Within LDA, zincblende Si0.5Ge0.5 is found to have a formation energy per atom of 0.0 eV/atom.

Within GGA-PBE, Ta4GaSe8 in F-43m, cubic (remark: doubtful) is found to have a density of states within about 0.4 eV of the Fermi energy of 0.411 states/eV per atom.

Within PET-MAD-S 1.6+D3(BJ) (machine-learned potential), an isolated sheet of ordered Mg0.5Zn0.5Br2 in P2/m, monoclinic (1 monolayer) is found to have a cleavage energy of 0.2 J/m^2.

In experiments on bulk HgTe (F-43m), the band gap is 0 eV (a semimetal, at an unstated temperature). Within GGA-PBEsol, zincblende mercuric telluride(110) (film thickness 13.8 Å) is found to have a calculated lowest direct band-gap energy E_dir of 0.272 eV.

chalcopyrite magnesium silicon nitride(110) in I-42d, tetragonal (film thickness 4.9 Å) was studied in GGA-PBEsol, where its avg. NN distance rNN equals 1.767 angstrom, its film thickness t from the outermost nuclear positions equals 3.619 angstrom and its minimum interatomic distance equals 1.643 angstrom.

Within GGA-PBEsol, LiAlH4 (LAH) in Cmm2, orthorhombic (with +0.75% equibiaxial strain applied parallel to (110)) is found to have a calculated largest energy gap near the Fermi level of 3.567 eV and a calculated energy gap between occupied and unoccupied states of 3.567 eV.

Within GGA-PBE, ordered Sn0.5Si0.5O2 in Cmmm, orthorhombic is found to have a mean atomic volume of 10 Å^3/atom.

Within LDA, Al5Ni2(11-20) in R-3m, rhombohedral (film thickness 4.2 Å) (remark: doubtful) is found to have a density of states within about 0.2 eV of the Fermi energy of 0.617 states/eV per atom.